[HSE06 hybrid DFT] ceria (CeO2) (space group Fm-3m), +2% uniaxial strain along [111]: theoretical smallest direct gap = 3.719 eV; vs experiment: unstrained CeO2 (cubic fluorite, Fm-3m): smallest direct gap 3.27 eV (powder, UV-vis absorption)
[GGA-PBE] rock-salt BaS (space group Fm-3m), at 4 GPa: theoretical smallest direct gap = 2.167 eV; vs experiment: BaS (NaCl structure, Fm-3m) at ambient pressure: smallest direct gap 3.94 eV (2 K, at X)
[HSE06 hybrid DFT] lithium zinc thiophosphate (space group I-4): theoretical smallest direct gap = 4.236 eV
[GW (G₀W₀@PBE)] zinc blende aluminum monophosphide: theoretical smallest direct gap = 4.203 eV; vs experiment: smallest direct gap 3.62 eV (zincblende, 298 K)
[PBE0] Al2AsGaP2 (space group P3m1), biaxially strained by +3% in the (0001) plane, cell otherwise fixed: theoretical smallest direct gap = 2.568 eV
[GLLB-SC] caesium peroxide (space group P63/mmc): theoretical smallest direct gap = 5.263 eV
[GW (G₀W₀@PBEsol)] cubic BAs (space group F-43m), at 5 GPa: theoretical smallest direct gap = 4.165 eV; vs experiment: BAs (F-43m) at ambient pressure: smallest direct gap 4.12 eV (298 K, ellipsometry)
[PBE+D3(BJ)+SOC] cadmium(II) telluride, biaxial ε∥ = -1.2%, (001) plane: theoretical smallest direct gap = 0.429 eV; vs experiment: unstrained CdTe (cubic, F-43m): band gap 1.44 eV (direct)
[GW (G₀W₀@LDA)] rock salt strontium monosulfide: theoretical smallest direct gap = 4.558 eV; vs experiment: smallest direct gap 4.83 eV (NaCl type, single crystal, 2 K, direct gap at X point)
[PBE0@PBE] zinc-blende ZnS (space group F-43m), +1.6% biaxial strain in the (001) plane, other dimensions held: theoretical smallest direct gap = 3.970 eV; vs experiment: unstrained ZnS (β, F-43m): band gap 3.6 eV (0 K)
[r2SCAN meta-GGA] caesium auride (space group Pm-3m): theoretical smallest direct gap = 1.792 eV
[GGA-PBEsol] hexagonal trilithium phosphide (space group P63/mmc): theoretical smallest direct gap = 2.043 eV